Task: estimate the PET-OMAD-S+D3(BJ) (machine-learned potential) result for TiZr₂S₅Se [Cm, no. 8] (-2.25% biaxial strain in the (001) plane).
Answer: energy relative to the unstrained structure 6.285 meV per atom and average in-plane stress (tensile positive) -2.393 GPa

Task: estimate the PET-OMat-S (machine-learned potential) result for Sr₂CoPt₃Si₄ [P4̄m2, no. 115].
Answer: G_Hill 42.65 GPa, modulus of elasticity (Hill average) 113.1 GPa, single-crystal elastic constant C11 162.2 GPa, single-crystal elastic constant C12 67.30 GPa, single-crystal elastic constant C13 92.49 GPa and single-crystal elastic constant C33 149.0 GPa

Task: estimate the r²SCAN result for Sr₂CuO₂I [R3̄m, no. 166] (-0.8% biaxial strain in the (0001) plane).
Answer: theoretical direct band gap 2.838 eV

Q: What does GGA-PBEsol give for Sr3Ta2TiO9 [P-3m1] (-2.4% uniaxial strain along [11-20])?
A: The V/N is 13 A^3/atom.

Q: What does r2SCAN+D3(BJ) give for C3H20N4O10 [Fmm2] (at 4 GPa)?
A: The lattice parameter a is 6.458 angstrom, the unit cell dimension b is 15.44 angstrom, the c lattice constant is 10.41 angstrom, the ρ is 1.743 g cm⁻³, the mean nearest-neighbor separation is 1.089 angstrom and the d_min(O–first shell) is 0.976 angstrom.
Experiment gives C3H20N4O10 (Fmm2) a = 7.192, b = 15.891, c = 10.491 Å (diffraction, on the paper's own axes).

Q: What does vdW-DF-cx give for WMo₂S₂Te₄ [P3m1, no. 156] (remark: doubtful: it includes the strain energy of another functional's geometry)?
A: The ΔEf is -0.4 eV per atom.

Task: estimate the HSE06+D3(BJ) result for WV₂S₄Se₂ [P6̄m2, no. 187].
Answer: density of electronic states g(E) within roughly 0.2 eV on either side of the Fermi level 0.048 states/eV per atom, spin polarization near the Fermi level 19.25 % and largest on-site spin moment 1.191 Bohr magnetons

Q: What does GGA-PBEsol give for Ga2TaBiO8 [Cmmm] (at 6 GPa)?
A: The bulk modulus is 223 GPa.